Simulation summary

| crystal | space group | lab value | functional | remark | ΔH<sub>f</sub> [eV per atom] |
|---|---|---|---|---|---|
| tetragonal TaNbS<sub>5</sub> | I4mm, tetragonal | - | r2SCAN | doubtful: it includes the strain energy of another functional's geometry | -0.62 |
| In3Ga2AlP6 | Cm | - | PBE+D3 | doubtful: it includes the strain energy of another functional's geometry | -0.35 |
| monoclinic As<sub>4</sub>O<sub>4</sub>SeTe | C2/m, monoclinic | - | PBEsol | doubtful: it includes the strain energy of another functional's geometry | -0.53 |
| trigonal HfSi<sub>3</sub>C<sub>2</sub>Ge<sub>2</sub> | P3m1, trigonal | - | PBEsol | - | 0.19 |
| hexagonal SnSiO<sub>4</sub> | P-6m2, hexagonal | - | r2SCAN | doubtful | -2.18 |
| orthorhombic TaNbO<sub>4</sub> | Cmmm, orthorhombic | - | r2SCAN | doubtful: it includes the strain energy of another functional's geometry | -2.75 |
| Na2TiMoO6 | P4/mmm | - | PBE | - | -2.25 |
| cubic Co<sub>2</sub>Pd<sub>3</sub>Zn<sub>8</sub> | I-43m, cubic | - | PBE | - | -0.23 |
| rhombohedral Fe<sub>4</sub>Ni | R-3m, rhombohedral | - | PBE | doubtful | 0.09 |
| spinel cadmium stannate | - | - | PBEsol | doubtful: it includes the strain energy of another functional's geometry | -1.28 |
| In5P2AsSb2 | Cm | - | PBEsol | - | -0.12 |
| orthorhombic V<sub>2</sub>HfMoO<sub>8</sub> | Cmmm, orthorhombic | - | SCAN | doubtful: it includes the strain energy of another functional's geometry | -2.80 |
| HfSnS4 | C2/m | - | PBE | doubtful: it includes the strain energy of another functional's geometry | -0.91 |
| monoclinic SbNbF<sub>8</sub> | C2/m, monoclinic | - | PBE+D3(BJ) | - | -2.57 |
| monoclinic Hf<sub>2</sub>TiN<sub>3</sub> | C2/c, monoclinic | - | r2SCAN | doubtful: it includes the strain energy of another functional's geometry | -1.98 |
| tetragonal HfTaC<sub>2</sub> | P4/mmm, tetragonal | - | MACE-MPA-0 (machine-learned potential) | - | -0.87 |
| tetragonal CeRhHg<sub>2</sub>In<sub>3</sub> | P-4m2, tetragonal | - | PBE | doubtful: it includes the strain energy of another functional's geometry | -0.32 |
| orthorhombic lithium nickel oxide (LiNiO<sub>2</sub>) | Imma, orthorhombic | LiNiO2 (R-3m): formation enthalpy -593.2 kJ/mol (powder, 298 K, high-temperature oxide melt drop solution calorimetry) | PBEsol | - | -1.43 |
| monoclinic zirconium disulfide (ZrS<sub>2</sub>) | P2<sub>1</sub>/c, monoclinic | ZrS2 (P-3m1): formation enthalpy -573 kJ/mol, or -1.98 eV/atom (powder, assessed value from the OECD NEA thermochemical review) | PBE | doubtful: it includes the strain energy of another functional's geometry | -1.50 |
| A15 Nb3Ge | Pm-3n | - | rSCAN | doubtful: it includes the strain energy of another functional's geometry | -0.30 |
| Pr2NiGa7 | P4mm | - | PBE | - | -0.55 |
| tetragonal Zr<sub>2</sub>Ge<sub>2</sub>SeS | P4mm, tetragonal | - | rSCAN | doubtful: it includes the strain energy of another functional's geometry | -1.23 |
| TaNb3As2Bi2 | Cm | - | PBE | - | -0.14 |
| rhombohedral NaLiTa<sub>2</sub>S<sub>6</sub> | R3, rhombohedral | - | PBE | - | -0.94 |